According to r²SCAN+rVV10, ReHCl₆ (P1̄, no. 2) has a hole effective mass at 17° from the b axis of 4.5 mₑ, an effective mass of holes at 20° to the a-axis of 5.8 mₑ and an effective hole mass along a direction tilted 16° from the normal to the a–b plane of 13 mₑ.
At the DFT (r2SCAN) level, Zn₃CuSr₂Ge₄ (P4̄m2, no. 115) shows a spectral position of the reflectivity minimum of 580 nm and a reflectance at the dip of 43 %.
At the DFT (r2SCAN) level, Al₂ZnTi (P4/mmm, no. 123) shows a real dielectric function ε1(633 nm) of 9.4 and an imaginary part of the relative permittivity at 633 nm of 23.
According to DFT (r2SCAN), Ni₅SrB₂ (Immm, no. 71) has a heat of formation of -0.21 eV/atom.
At the hybrid DFT (HSE06) level, CsMo3O8 (P-3m1) shows a magnitude of the largest Mo magnetic moment within atomic spheres of 1.60 Bohr magnetons.
Measurements on CdUO4 (Cmmm) find a volume of 14.09 Å³/atom (diffraction). According to DFT (r2SCAN), rhombohedral cadmium uranate has a volume per atom of 12.6 Å3/atom.
At the r²SCAN+rVV10 level, Sb₂Po₂Se (R3̄m, no. 166) shows an interband contribution to ε2 at 3 eV of 17 and an interband contribution to ε2 at 5 eV of 1.9.
According to r²SCAN+rVV10 shifted to the HSE06 gap, MgNa₃K₃Cl₈ (R3̄m, no. 166) has a n(E ⊥ c) at 589 nm of 1.58 and a refractive index nc at 589 nm of 1.59.
According to r²SCAN+rVV10, Ca₆Sb₃O₂ (I4/mmm, no. 139) has a heat of formation of -1.91 eV/atom.
At the DFT (r2SCAN) level, Na4OsO5 (I4) shows a mean Os spin moment together with the spin it induces in its surroundings of 2 Bohr magnetons.
At the r²SCAN + spin-orbit coupling level, SrTlSBr (R3m, no. 160) shows a valence-band spin splitting Δv of 0.00 meV, a coefficient α of the SOC-induced valence-band spin splitting of 0.07 eV Å, a spin-splitting energy ΔE (CB) of 250 meV and a k-linear conduction-band spin-splitting coefficient of 0.69 eV Å.
At the DFT (r2SCAN) level, In6Ga (C2/m) shows a reflectivity (450 nm) of 88 %, a reflectivity (550 nm) of 86 %, a reflectivity (633 nm) of 85 % and a reflectivity (650 nm) of 85 %.